HSE06 run on BaSrCaMoO6 (F-43m) finished: calculated smallest direct gap = 3.574 eV
EAM (force field) run on CoNiFe (Imm2, orthorhombic) finished: lowest optical phonon at the zone centre (negative if imaginary) = 155.1 cm⁻¹
PBEsol run on NiAlGe (F-43m, cubic), pressurized to 8 GPa finished: volume = 13.8 Å³ per atom
OFR2 run on ZrAuZn4 (P6/mmm, hexagonal) finished: formation energy = -0.29 eV per atom
HISS run on TiNbAl6 (C2/m, monoclinic) finished: calculated band gap = 0.00 eV
r2SCAN run on SrZrTeO6 (P312) finished: lowest optical phonon at the zone centre (negative if imaginary) = 91.22 cm⁻¹, mean electronic relative permittivity = 3.411, long-wavelength refractive index (mean over directions) = 1.847, birefringence (extraordinary less ordinary index) = -0.233
evGW@r2SCAN run on Ga2AlN3 (I-4m2) finished: calculated smallest direct gap = 4.404 eV [experimental value: Ga2AlN3 (alloy, P63mc): band gap = 4.09 eV (film, photoluminescence peak)]
r2SCAN run on RbLiCd3O4 (Cm, monoclinic) finished: calculated smallest direct gap = 1.215 eV
PBEsol run on InAl3P3Sb (Pmm2), +1.5% biaxial strain in the (001) plane (remark: without LO-TO splitting) finished: highest zone-center phonon frequency = 408 cm⁻¹
r2SCAN run on HfZnCuAl (F-43m, cubic) finished: Drude plasma energy (mean over directions) = 4.583 eV, resistivity times mean free path, ρλ (mean over directions) = 17.19 10⁻¹⁶ Ω m²
HSE06 run on Cs2PbCl6 (P-3m1, trigonal) (remark: without LO-TO splitting) finished: highest zone-center phonon frequency = 274 cm⁻¹
HSE06+D3(BJ) run on Zr3TiP2S4 (Pm) (remark: without LO-TO splitting) finished: highest zone-center phonon frequency = 426 cm⁻¹
r2SCAN run on Sr2Au3Ge (R-3m) finished: volume = 22.7 Å³ per atom
HSE06 run on La4Cd3Ga (R-3m, rhombohedral) (remark: without LO-TO splitting) finished: highest zone-center phonon frequency = 119 cm⁻¹
r2SCAN+D3(BJ) run on Te2AsPI2 (Pm) finished: density = 5.513 g/cm³, mean distance to the nearest neighbour = 2.774 Å, mean distance from As to its 6 nearest neighbours = 2.902 Å, mean distance from P to its 6 nearest neighbours = 2.860 Å
r2SCAN run on TiNbAl (P63/mmc, hexagonal), +2.4% shear, axes [11-20] and [1-100] finished: mean distance to the nearest neighbour = 2.673 Å, shortest distance from Al to its first shell of neighbours = 2.647 Å, longest distance from Al to its first shell of neighbours = 3.017 Å